Calculated properties

GGA-PBEsol run on cubic NaBaPbNbO₆ [F4̄3m, no. 216] finished: calculated band-gap energy = 1.49 eV
GGA-PBEsol run on EuZnIn [Imm2] finished: magnetic moment per atom = 2.33 μ_B/atom; vs experimental value: EuZnIn (alloy, Imma): saturation moment per atom 2.333 μB (in a saturating field, 5 K, magnetisation)
r2SCAN+D3(BJ) run on triclinic C₄H₁₀S [P1, no. 1] finished: calculated band-gap energy = 4.40 eV
GGA-PBEsol run on Sc2Y2GaAs5 [R-3m] finished: DOS within ~0.2 eV of EF = 0.232 states/eV per atom
r²SCAN run on CsPbBr3 [P4/mbm], -1.2% biaxial strain in the (001) plane finished: harmonic mean of the directional hole effective masses = 0.251 m_0, energy relative to the unstrained structure = 1.497 meV atom⁻¹, half-trace of the in-plane stress tensor (compression negative) = -0.456 GPa; vs experimental value: unstrained CsPbBr3 (Pnma): hole mass 0.26 m_e (angle-resolved photoelectron spectroscopy)
GGA-PBEsol run on rhombohedral PtHgF₆ [R3̄, no. 148] finished: CBM effective mass = 2.41 m_0
MS0 run on tetragonal Hf₅Te₄ [I4/m, no. 87] finished: DOS within ~0.2 eV of EF = 0.535 states/eV per atom
GGA-PBEsol run on monoclinic Eu₃Zn₆Al₃SiGe₂ [C2, no. 5] finished: DOS within ~0.4 eV of EF = 1.374 states/eV per atom, degree of spin polarisation around EF = 82.54 %, maximum local spin moment = 6.514 μB
r²SCAN run on tetragonal TaZn₈ [I4/mmm, no. 139], constrained to the TaAu₈ lattice finished: calculated band-gap energy = 0.00 eV
GGA-PBEsol run on cubic Ba₂TiSnO₆ [Fm3̄m, no. 225], -2.25% biaxial strain parallel to (001), zero out-of-plane strain finished: ε(0) = 25.9
r2SCAN+rVV10 run on rhombohedral Sc₄RhNi₂Zn [R3̄m, no. 166] finished: DOS within ~0.2 eV of EF = 0.592 states/eV per atom
GGA-PBEsol run on triclinic ScPS₂Se₂ [P1, no. 1] finished: harmonic mean of the directional hole effective masses = 1.099 m_0, G_VRH = 15.31 GPa, E_VRH = 38.83 GPa, Hill-averaged Poisson ratio = 0.268, vL (polycrystal) = 3.737 km/s
WC run on trigonal BaSnV₂O₈ [P3̄m1, no. 164] finished: harmonic mean of the directional hole effective masses = 2.048 m_0, G_VRH = 23.32 GPa, E_VRH = 63.73 GPa, elastic stiffness c11 = 133.1 GPa, elastic stiffness c12 = 73.07 GPa
HSE run on ZrRuCoAl [F-43m], on the lattice of ZrRuCoGa finished: maximum local spin moment = 0.001 μB
GGA-PBEsol run on GaBN2 [P3m1] finished: elastic stiffness c13 = 108.3 GPa, elastic stiffness c33 = 688.4 GPa, elastic stiffness c44 = 127.3 GPa, Hill-averaged Poisson ratio = 0.263, Vickers hardness HV from an empirical formula = 20.90 GPa, vL (polycrystal) = 9.038 km/s
SevenNet-l3i5 (machine-learned potential) run on orthorhombic Sc₂MnCuSi₄ [Amm2, no. 38] finished: volume = 14.6 A^3/atom